Simulation summary

## ZnAl2Se4 in P-42m, uniaxial [110] strain of +1.5%
PBEsol results
calculated lowest direct bandgap: 1.979 eV
expt.: ZnAl2Se4 (I-4): band gap 3.52 eV (at 13 K, by optical spectroscopy, on a single crystal)